First-principles data

formula	space group	system	functional	remark	result	measured
Mo1 Se3 Te1 W1	P3m1, #156	-	DFT (PBE)	doubtful: it includes the strain energy of another functional's geometry	E_f -0.5 eV/atom	-
ordered Ge0.875Si0.125	P3m1, #156	-	DFT (LDA)	-	E_f 0.0 eV/atom	-
cubic perovskite CsMnF3	-	-	DFT (PBEsol)	not the ground state	maximum spin magnetic moment on a single atom 4.211 μB	ordered moment = 4.77 μB (for Mn, 10 K, neutron powder diffraction)
hexagonal NiS	-	-1.2% biaxial strain in the (0001) plane	DFT (PBEsol)	-	theoretical energy band gap 0.0 eV	unstrained NiS (hexagonal NiAs-type, low-temperature phase, P63/mmc): band gap = 0.15 eV (single crystal, optical reflectivity)
ordered GaP0.8As0.2	Cm, #8	-	AM05	-	mh* (harmonic average over directions) 0.181 m₀	-
Co1 Mn1 Ni1 Pb1	F-43m, #216	on the lattice of MnCoNiSn	rVV10	-	near-Fermi-level density of states (DOS, window half-width ≈ 0.2 eV) 0.904 states/eV per atom; average band velocity magnitude at EF 3.108 10⁵ m/s; spin polarisation in the vicinity of the Fermi level -45.78 %; maximum spin magnetic moment on a single atom 3.382 μB	-
Ba1 Hf2 O6 Sr1	R3m, #160	-	MACE-MPA-0+D3(BJ) (machine-learned potential)	-	atomic volume 14 A^3/atom	-
Al8 Mn4 Ta1	I4/mmm, #139	-	MACE-MPA-0 (machine-learned potential)	-	E_f -0.3 eV/atom	-